Computed values

formula; space group; system; functional; net magnetization [Bohr magnetons per atom]; experiment
Ni3Pd; Fm-3m; under 3 GPa pressure; DFT-PBE; 0.5; Ni0.75Pd0.25 (alloy, Fm-3m) at ambient pressure: saturation moment per atom 0.59 μB